Compound  Symmetry  System  Method  Result  lab value
Al2Bi5LaO12  Cm, #8  -  PBE  directional harmonic mean hole mass ⟨1/mh*⟩⁻¹ 2.137 m_e  -
4H-Ag  P63/mmc  started as P63/mmc  MACE-MPA-0 (machine-learned potential)  cell volume per atom 18.0 Å^3/atom  volume 18.04 Å³/atom (diffraction)